First-principles data

At the PBEsol level, an ultrathin sheet of Pd2SeTe (using the Mn2SeTe cell parameters) shows a mean nearest-neighbour distance of 2.558 Å, a vertical height h between the lowest and highest atoms of 3.793 Å and a ⟨dNN⟩ (Pd site, 8-fold coordination) of 2.578 Å. According to PBE, TiGeO4 (space group Cmmm) has a ΔEf of -2.25 eV per atom. According to WC, FeCo2CSn (space group P4/mmm) (+1.5% biaxial strain in the (001) plane, other dimensions held) has an electronic DOS in a window of about ±0.2 eV centered on the Fermi energy of 0.829 states/eV per atom, a spin polarization P close to the Fermi level of 1.50 % and a maximum local spin moment of 1.149 Bohr magnetons. According to r2SCAN, wurtzite CdSe (space group P63mc, #186) has a stiffness matrix element C33 of 82.36 GPa, a stiffness matrix element C44 of 12.83 GPa, a melting temperature Tm of 1387 K, a Poisson's ratio (Voigt–Reuss–Hill average) of 0.370, a polycrystalline longitudinal sound velocity of 3.614 km/s and a speed of sound (shear waves, polycrystal) of 1.643 km/s. In the lab, it shows a C33 of 81.7 GPa (hexagonal, 298 K, ultrasound), a C44 of 13 GPa, a melting point of 1512 K (hexagonal, point group 6mm, single crystal), a Poisson's ratio of 0.38 (polycrystal, 295 K, from pulse-echo speeds of sound), a longitudinal speed of sound of 3.57 km/s (single crystal, low temperature, resonant Brillouin scattering) and a transverse speed of sound of 1540 m/s (hexagonal, class 6mm, piezoelectrically stiffened shear mode v4D). According to PBEsol, monoclinic Zr6Al2CO (space group C2/m, #12) (ε_biax = -1.2% in the (001) plane) has a mean atomic volume of 17.0 Å³ per atom. According to PBE, rhombohedral La2Zn17 (space group R-3m, #166) has a mean atomic volume of 16.9 Å³ per atom. Measurements on it find a volume of 16.89 Å³/atom (diffraction). At the CHGNet 0.3.0 (machine-learned potential) level, hexagonal CrMoN2 (space group P63/mmc, #194) ((0001)-plane biaxial strain: +3.6%, cell clamped out of plane) shows a strain energy Es of 37.51 meV/atom and a mean in-plane stress σ∥ (positive = tensile) of 14.30 GPa. According to GFN1-xTB (tight binding), trigonal ZrSi5C6 (space group P3m1, #156) has a min. optical phonon freq. at Γ (imag. as negative) of 42.07 1/cm. According to PBEsol, an ultrathin sheet of SnO (in-plane uniaxial ε = +4%, ⊥ shortest lattice translation) has an ionization potential (IP) of 5.45 eV. At the PBE level, tetragonal InSc2AlN4 (space group P-4m2, #115) shows a lattice constant a of 3.423 Å, a unit cell dimension c of 9.495 Å, a density of 4.295 g/cm3, a mean nearest-neighbour distance of 2.057 Å, a minimum first-shell distance around Al of 1.967 Å and a distance from Al to its farthest first-shell neighbor of 1.967 Å. At the PBEsol level, orthorhombic SrPbTi2O6 (space group Pmm2, #25) shows a ΔEf of -2.80 eV per atom. According to LDA, hexagonal HfSe2 (space group P63/mmc, #194) (remark: doubtful) has an electronic DOS in a window of about ±0.2 eV centered on the Fermi energy of 0.165 states/eV per atom. According to PBEsol, rhombohedral Ag6SiMoO8 (space group R3, #146) has a theoretical band gap of 0.77 eV. At the PBEsol level, monoclinic BiFeTa2O8 (space group Cm, #8) (uniaxial strain ∥ [010]: +2%) shows a maximum local spin moment of 3.975 Bohr magnetons, a strain energy Es of 4.311 meV/atom and a uniaxial tensile stress (negative in compression) of 5.639 GPa. At the PET-OMat-S (machine-learned potential) level, HfTi6N7 (space group I4/mmm) shows a Hill shear modulus of 152.1 GPa, a Hill Young's modulus EH of 383.7 GPa, a stiffness matrix element C11 of 467.3 GPa, a stiffness matrix element C12 of 204.7 GPa, a stiffness matrix element C13 of 138.1 GPa and a stiffness matrix element C33 of 518.1 GPa. According to r2SCAN+SOC, tetragonal Sr2SnGeF8 (space group P4mm, #99) (using the Ba2SnGeF8 cell parameters) has a hole effective mass (harmonic mean over directions) of 3.434 m_e.